Computed values

DFT (PBE) gives Ga3O4 in Fd-3m, No. 227 (uniaxial strain ∥ [001]: -0.8%) a volume of 11.4 Å³ per atom.
rigid-ion Morse (force field) predicts that rutile SnO2 in P4_2/mnm, No. 136 (under biaxial strain of +3% in the (001) plane) has a volume of 12.5 Å³ per atom. Measurements on unstrained SnO2 (P42/mnm) find a volume of 11.92 Å³/atom (diffraction).
DFT (PBEsol) gives C2Si3 in Cm (-3.6% uniaxial strain along [100], other dimensions held) a density of states within about 0.2 eV of the Fermi level of 0.117 states/eV per atom, an energy relative to the unstrained cell of 18.32 meV/atom and a uniaxial stress, positive in tension of -14.20 GPa.
DFT (PBE) gives BaSr2Sn3O9 in P-3m1, No. 164 a formation energy of -2.04 eV per atom.